Calculated properties

Experimentally, unstrained Fe3Pt (Pm-3m) has an ordered moment of 2.7 μB (for Fe). With DFT-r2SCAN, we obtain for L12 Fe3Pt [Pm-3m] (under uniaxial strain of +3% in the [110] direction) a mean magnitude of the group velocity on the Fermi surface of 4.271 10⁵ m/s, a spin polarisation near the Fermi level of -62.09 %, a largest local magnetic moment (spin contribution) of 3.073 μ_B and a uniaxial stress (+ tensile, − compressive) of -3.618 GPa.

Calculations on tetragonal RuSi2 [P4/mmm] with PBEsol+SOC yield a theoretical energy gap of 0.0 eV.